Computed values

vanadium(IV) oxyfluoride (Fdd2, no. 43)
functional: r2SCAN
max. atomic moment: 0.73 Bohr magnetons
magnetisation μ0M: 0.18 T
E(lowest non-FM order) − E(FM): 2 meV per magnetic atom

LaSbO4 (P2/c)
functional: r2SCAN
atomic volume: 14.1 Å³ per atom

CeNi2Ge2 (I4/mmm, no. 139)
functional: the Hubbard-I limit (on PBEsol, with multiplets scaled to measurement)
valence state of the f-block ion (Hubbard-I limit): 3
Hubbard-I charge-transfer energy ΔCT (filled bands → f shell): 4.3 eV

tetragonal hafnium dioxide, non-spin-polarized
functional: r2SCAN
bulk modulus B0: 201 GPa
observed: HfO2 (PbCl2 type, Pnma): bulk modulus = 340 GPa